First-principles data

W3Fe (R-3m, rhombohedral); HISS; calculated bandgap: 0.0 eV
orthorhombic barium titanate, shear strain of +4.5% between the [010] and [001] directions; r²SCAN (remark: doubtful: the cell may not be fully relaxed); calculated bandgap: 2.3 eV [observed: unstrained BaTiO3 (perovskite, P4mm): band gap = 3.3 eV (approximate)]
Y2LuAlO6 (R-3, rhombohedral), +2% equibiaxial strain in (10-10), other strain components zero; HSE; calculated bandgap: 5.8 eV
InBiO3 (R-3, rhombohedral); HSE; calculated bandgap: 2.8 eV
Sr3Sc2Cu2O5Se2 (I4/mmm, tetragonal); BLYP; calculated bandgap: 1.7 eV [observed: band gap = 2.9 eV]
wurtzite aluminum phosphide (P6_3mc, hexagonal); HSE; calculated bandgap: 2.7 eV [observed: AlP (zincblende, F-43m): band gap = 2.43 eV (300 K, indirect)]
ZrMnPt (P4/nmm, tetragonal); AM05 (remark: not the ground state); calculated bandgap: 0.0 eV
magnesium metavanadate (C2/m, monoclinic), -2.4% strain applied along the [100] axis; optB86b-vdW+U (remark: doubtful: a label or description may not fit the structure that was computed); calculated bandgap: 2.9 eV
In3Al3P5As (Cm), on the lattice of In3Al3P5Sb; vdW-DF3-opt1; calculated bandgap: 1.2 eV
InAlAsSb (Pmm2, orthorhombic); M06-SX; calculated bandgap: 0.9 eV
SrCu2O2 (I4_1/amd, tetragonal), +1% strain applied along the [001] axis; r²SCAN; calculated bandgap: 2.1 eV [observed: unstrained SrCu2O2 (I41/amd): band gap = 3.3 eV]
LaGaAl (C2/m, monoclinic); vdW-DF-cx; calculated bandgap: 0.0 eV
CsLuSe2 (P6_3/mmc, hexagonal), at the lattice parameters of CsLuS2; r²SCAN; calculated bandgap: 1.9 eV
LaCuS2 (P3m1, trigonal); GGA-PBEsol; calculated bandgap: 1.5 eV
MgInAlO4 (R3m, rhombohedral), +2% strain applied along the [0001] axis; PBEsol0; calculated bandgap: 4.9 eV
InN (P-6m2); rSCAN; calculated bandgap: 0.0 eV [observed: InN (phase not stated): band gap = 0.7 eV (typical value)]
Sr3Ag2Mg2P4 (P-3m1, trigonal), under biaxial strain of -2% in the (10-10) plane; HSE; calculated bandgap: 0.7 eV
CaLa2Ru (P4/mmm, tetragonal); GGA-PBEsol; calculated bandgap: 0.0 eV
AlGaNAs (Pmc2_1, orthorhombic); optB88-vdW; calculated bandgap: 0.0 eV
InGa3PSbAs2 (Pmm2, orthorhombic); HISS; calculated bandgap: 1.3 eV
KIrSe2 (R3m, rhombohedral); revPBE0; calculated bandgap: 2.7 eV
ZrAuIn (P6_3/mmc, hexagonal); HSE; calculated bandgap: 0.0 eV
W4S7Se (Cm); HISS; calculated bandgap: 1.6 eV
SnB2TiO6 (R-3, rhombohedral), under biaxial strain of +1.6% in the (11-20) plane; HSE; calculated bandgap: 3.3 eV
A15 V3Ir; r²SCAN+D3(BJ); calculated bandgap: 0.0 eV [observed: band gap = 0 eV (A15, a metal, no gap)]
Ca2MgTe2S (Immm, orthorhombic); LDA; calculated bandgap: 1.7 eV
Ag2SnGeBr6 (R3, rhombohedral), -4.5% strain along [0001], no Poisson relaxation; LDA; calculated bandgap: 2.3 eV
Si3C (P-3m1, trigonal), +3% strain applied along the [11-20] axis; HSE; calculated bandgap: 0.0 eV
K2SnHfSe4 (P2/m, monoclinic); HISS+SOC; calculated bandgap: 0.7 eV
Hf2TiSSe5 (Cm, monoclinic), P = 6 GPa; LDA; calculated bandgap: 0.0 eV
Ti2ZnGe3 (Amm2, orthorhombic), under biaxial strain of +2% in the (100) plane; GGA-PBEsol; calculated bandgap: 0.0 eV
ZrPd2O6 (P-31m, trigonal), -1% strain applied along the [1-100] axis; LDA; calculated bandgap: 1.2 eV